At the DFT (r2SCAN) level, HfMg2Li2O5 (space group C2/m, monoclinic) shows a bulk modulus B0 of 128 GPa.
According to r2SCAN+rVV10, LiGaO2 (lithium gallate) (space group P-3m1, trigonal) has an atomic volume of 9.5 Å3/atom. In the lab, LiGaO2 (Pna21) shows a volume of 10.75 Å³/atom (diffraction).
According to DFT (r2SCAN), Cu2La2SrO7 (space group I4mm, tetragonal) has an E_f of -2.40 eV/atom.
At the r2SCAN+rVV10 level, Sn2S3 (tin sesquisulfide) (space group R-3, rhombohedral) shows a bulk modulus B0 of 35 GPa.